Computed values

According to PBE, a neutral B vacancy defect in a sheet of BN (in-plane strain εxx = εyy = +1.6%, 32 atoms per cell) has an electron affinity χ of 5.79 eV. According to PBEsol, the alpha-Al2O3(0001) surface (thickness t = 8.7 Å) has an electron affinity χ of 1.90 eV. As measured, Al2O3 (phase not stated) has an electron affinity of 1.35 eV. According to PBEsol, the hexagonal GdCl3(0001) surface (thickness t = 8.1 Å) has an electron affinity χ of 5.33 eV. According to PBE, the GaAl2As3(010) surface [Imm2] (thickness t = 6.0 Å) has an electron affinity χ of 4.88 eV. At the LDA level, a sheet of InGa5S6 (remark: doubtful) shows an electron affinity χ of 3.97 eV. At the LDA level, the NbVO5(010) surface [Cm] (thickness t = 5.6 Å) shows an electron affinity χ of 5.49 eV. At the LDA level, a (100)-oriented slab of ordered GaAs0.4Sb0.6 (~8 Å slab cut parallel to the {110} planes of the cubic parent structure) shows an electron affinity χ of 4.20 eV. At the PBEsol+D3(BJ) level, the orthorhombic BaH2(001) surface (thickness t = 3.9 Å) shows an electron affinity χ of 1.21 eV. According to SCAN, the (100) surface of Bi2O2S [I4/mmm] (7.6 Å film) has an electron affinity χ of 3.31 eV. At the HSEsol level, the (11-20) surface of wurtzite InSb [P63mc] (9.4 Å film) shows an electron affinity χ of 3.77 eV. Experimentally, InSb (F-43m) has an electron affinity of 4.59 eV. According to PBE+D3(BJ), a 2D slab of beta-GaS [P6_3/mmc] (layer count 4) has an electron affinity χ of 4.01 eV. At the HSE06 level, the MgTe3(100) surface [P-42_1m] (thickness t = 11.7 Å) (remark: doubtful: the cells may differ in a second way, such as a distortion that only some of them made, so their differences needn't come from the stated change) shows an electron affinity χ of 4.21 eV. According to PBE+D3, a (110)-oriented surface of orthorhombic tridymite (SiO2) [C222_1] (thickness t = 13.2 Å) has an electron affinity χ of 4.64 eV. Measurements on SiO2 (phase not stated) find an electron affinity of 0.9 eV. At the PW91 level, the NbP(110) surface [I4_1md] (thickness t = 8.2 Å) shows an electron affinity χ of 3.95 eV. According to r2SCAN, the tetragonal AgInSe2(110) surface (thickness t = 8.8 Å) has an electron affinity χ of 4.45 eV. At the r²SCAN+D3(BJ) level, a 2D slab of 3R-MoS2 (layer count 2) (remark: doubtful) shows an electron affinity χ of 4.34 eV. In the lab, MoS2 (P63/mmc) shows an electron affinity of 4 eV.